Ga2InO6Sc (R3), -1.5% equibiaxial strain in (0001) by RPBE → calculated smallest direct gap 2.955 eV
Pt3Zn3Sn2 (Pmm2), +2% uniaxial strain along [100], other dimensions held by DFT-PBEsol → density of states within about 0.2 eV of the Fermi level 0.294 states/eV per atom, energy relative to the unstrained cell 2.604 meV/atom, uniaxial stress, positive in tension 2.665 GPa
CsRbCd2F6 (Fm-3m), -2% uniaxial strain along [111] by DFT-PBE (remark: doubtful) → hole mass (harmonic mean over directions) 1.009 m_e
HgNa2O2 (I4/mmm), +2.4% equibiaxial strain in (001) by DFT-PBE → volume 16.9 Å³/atom [measured: unstrained HgNa2O2 (I4/mmm): volume = 15.58 Å³/atom (diffraction)]
CdSe3Zn2 (P3m1), uniaxial strain ∥ [11-20]: +1.5%, transverse dimensions constant by Stillinger-Weber (force field) → energy relative to the unstrained cell 1.949 meV/atom, uniaxial stress, positive in tension 1.704 GPa
ordered W0.75Mo0.25Se2 (Pmm2), +0.75% equibiaxial strain in (010) by GFN1-xTB (tight binding) → electron effective mass 0.75 m_e
Ba2O9PbSn3 (P4/mmm), uniaxial strain ε = +2% along [100] by DFT-PBEsol → electron effective mass 0.18 m_e
O4TiV (P-421m) by DFT-PBE (remark: doubtful: it includes the strain energy of another functional's geometry) → formation energy -2.65 eV/atom
WN (P63mc) by vdW-DF → formation energy -0.28 eV/atom [measured: WN (δ, WC-type, P-6m2): formation enthalpy = -24.5 kJ/mol (298 K)]
Ni3S2 (R32), -3% biaxial strain in the (0001) plane by MACE-MPA-0 (machine-learned potential) → energy relative to the unstrained cell 17.48 meV/atom, mean in-plane stress, positive in tension -7.398 GPa
ordered CdHf0.5Zr0.5O3 (P4/mmm) by DFT (r2SCAN) → formation energy -2.41 eV/atom
ordered CdS0.4Se0.4Te0.2 (I-4m2), uniaxial strain ε = -4.5% along [001] by PET-OMat-S (machine-learned potential) (remark: without LO-TO splitting) → highest zone-center phonon 250 cm-1